First-principles data

DFT-HSE06 run on dicalcium cuprate [Immm], uniaxial strain ε = +0.5% along [001] finished: volume = 12.5 Å3/atom [measured: unstrained Ca2CuO3 (Immm): volume 12.56 Å³/atom (diffraction)]
PET-OMat-S (machine-learned potential) run on Zn2Cs2AsSb [P-6m2] finished: lowest Γ-point phonon frequency excluding acoustic modes (imaginary reported as negative) = 35.33 1/cm
DFT-PBEsol run on TlNa2PSe4 [I-42m], under an applied pressure of 2 GPa finished: lowest Γ-point phonon frequency excluding acoustic modes (imaginary reported as negative) = -31.27 1/cm, average high-frequency dielectric constant = 6.934, n_avg (long-wavelength limit, mean over directions) = 2.633, n_e − n_o = 0.252
DFT (LDA) run on VLiNaKTe4 [I-4] finished: ΔH_f = -0.56 eV atom⁻¹
rev-vdW-DF2 run on InSc2ZnN [P4/mmm] finished: DOS within ~0.2 eV of E_F = 0.372 states/eV per atom
PET-OMAD-S+D3(BJ) (machine-learned potential) run on zircon-type lanthanum vanadate, uniaxial strain ε = +1% along [001] finished: total energy per atom referenced to zero strain = 0.972 meV per atom, uniaxial stress (tension positive) = 2.029 GPa
WC run on AlCuNiTa [F-43m] finished: ΔH_f = -0.28 eV atom⁻¹
DFT-PBEsol run on TlRbO2 [R3m] finished: lowest Γ-point phonon frequency excluding acoustic modes (imaginary reported as negative) = 65.64 1/cm
PET-MAD-S 1.6+D3(BJ) (machine-learned potential) run on ZnCdSi2P4 [I-4] finished: volume = 19.8 Å3/atom
PET-OMat-S (machine-learned potential) run on BiIn3Te4 [I4/mmm] finished: Hill-averaged shear modulus G_H = 13.79 GPa, Hill-averaged Young's modulus = 36.35 GPa, stiffness matrix element C11 = 61.75 GPa, stiffness matrix element C12 = 26.74 GPa, stiffness matrix element C13 = 15.13 GPa, stiffness matrix element C33 = 62.08 GPa
DFT-r2SCAN run on Zr2VCr [R-3m] (remark: doubtful) finished: Hill-averaged shear modulus G_H = 43.26 GPa, Hill-averaged Young's modulus = 112.2 GPa, stiffness matrix element C11 = 151.2 GPa, stiffness matrix element C12 = 67.32 GPa, stiffness matrix element C13 = 58.21 GPa, stiffness matrix element C33 = 160.7 GPa
DFT-HSE06 run on Zn2GaNO2 [Cmc21] finished: theoretical bandgap = 2.61 eV
DFT-r2SCAN run on AlInScN3 [P3m1], uniaxial strain ε = -1.5% along [1-100] finished: volume = 10.7 Å3/atom
HISS run on W3Ta [Immm], ε_biax = -2% in the (001) plane finished: volume = 15.8 Å3/atom
SevenNet-0 (machine-learned potential) run on Zn2Li2PSb [R3m] finished: ΔH_f = -0.42 eV atom⁻¹
M06-SX run on rock-salt InP [Fm-3m], -0.75% uniaxial strain along [111] finished: volume = 20.2 Å3/atom [measured: unstrained InP (F-43m): volume 25.27 Å³/atom (diffraction)]
DFT-PBEsol run on Si2Al [P4/mmm], on the lattice of Ga2Al finished: DOS within ~0.2 eV of E_F = 0.497 states/eV per atom, polarization-averaged intraband plasma energy = 11.56 eV, ħω_p,ab = 11.45 eV, c-axis unscreened plasma energy = 11.78 eV, orientationally averaged ρλ figure of merit = 5.077 10⁻¹⁶ Ω m², resistivity–mean free path product in the basal plane = 5.291 10⁻¹⁶ Ω m²
DFT-PBEsol run on In2AlMgSr2 [Cm], uniaxial ε_[010] = +2.25%, ε_⊥ = 0 finished: DOS within ~0.2 eV of E_F = 0.432 states/eV per atom, total energy per atom referenced to zero strain = 3.413 meV per atom, uniaxial stress (tension positive) = 1.670 GPa
TM run on WPt [Pmma] (remark: doubtful: it includes the strain energy of another functional's geometry) finished: ΔH_f = -0.22 eV atom⁻¹
PBEsol+DMFT run on Pd2HfSi [P63/mmc] finished: largest persistent d-electron local moment in the paramagnet = 0.020 Bohr magnetons, largest instantaneous d-shell moment m_inst = 0.804 Bohr magnetons, quasiparticle mass enhancement = 1.016
PBEsol on HSE06 bands+SOC run on AlBAs2 [P-4m2], uniaxial strain ε = +0.8% along [001] finished: one-third of the trace of the electron mobility tensor at 300 K = 240.8 cm²/Vs, electron mobility along the stress direction at 300 K = 321.1 cm²/Vs, electron mobility μ_e at 300 K averaged over directions normal to the stress axis = 200.6 cm²/Vs, μ_p at 300 K (isotropic average) = 963.7 cm²/Vs, average hole mobility perpendicular to the stress at 300 K = 1021 cm²/Vs
DFT-PBEsol run on Mo2Ti3 [R-3m] finished: resistivity–mean free path product in the basal plane = 10.18 10⁻¹⁶ Ω m², ρ_0 × λ (∥ c) = 6.692 10⁻¹⁶ Ω m², Poisson's ratio from the Hill-averaged bulk and shear moduli = 0.343, longitudinal wave speed c_L in a polycrystal = 5.831 km s⁻¹, transverse sound velocity v_t of the polycrystalline aggregate = 2.851 km s⁻¹, Debye temperature from elastic constants = 380.7 K [measured: Ti0.6Mo0.4 (alloy, bcc (β), Im-3m): Debye temperature 365 K (calorimetric, low-temperature specific heat)]
PET-OMAD-S+D3(BJ) (machine-learned potential) run on Bi3S3O2 [I4/mmm], uniaxial strain ε = -3% along [100] (remark: without LO-TO splitting) finished: ω_max(Γ) = 532 1/cm
DFT (LDA) run on Be2MgTe3 [Cc] (remark: doubtful: it includes the strain energy of another functional's geometry) finished: ΔH_f = -0.47 eV atom⁻¹
HISS run on Sc2Ba2P2C [I4/mmm], at the lattice parameters of Ba2Sc2P2O finished: DOS within ~0.2 eV of E_F = 0.168 states/eV per atom
DFT-HSE06 run on In3BP3Sb [Amm2] finished: theoretical bandgap = 0.97 eV
DFT-PBEsol run on ScRbO2 [R-3m] finished: density = 4.672 g/cc, ⟨d_NN⟩ = 2.321 angstrom, a = 3.240 angstrom, unit-cell edge length c = 19.05 angstrom, avg. NN distance at the Sc site (6 neighbors) = 2.156 angstrom [measured: a = 3.25, c = 19.2 Å (powder, X-ray diffraction)]
PET-OMat-S (machine-learned potential) run on Cu2CaP [I-4m2] finished: volume = 18.4 Å3/atom
GFN1-xTB (tight binding) run on 4H-silicon carbide, uniaxial strain ε = +1.6% along [11-20] finished: theoretical bandgap = 2.35 eV [measured: unstrained SiC (4H, P63mc): band gap 3.26 eV (300 K)]
DFT-r2SCAN run on TiNiCuSi2 [I-4m2] finished: volume = 13.0 Å3/atom
DFT-HSE06 run on IrNaF6 [R-3], uniaxial strain ε = +1.5% along [1-100] finished: net magnetization = 0.25 Bohr magnetons per atom
DD-RSH-CAM run on calcium magnesium oxide [Pmmn], +2.4% biaxial strain in (001), no Poisson relaxation finished: theoretical bandgap = 7.13 eV